DFT results

We ran r²SCAN on CsCl-type CdAu and found that its volume is 19 Å³ per atom. In experiments on it, the volume is 18.30 Å³/atom (diffraction).
We ran r²SCAN+D3(BJ) on CuSbBr₂I₂ in P2/m, no. 10 (at 1.5 GPa) (remark: doubtful) and found that its mean electron effective mass is 0.54 electron masses.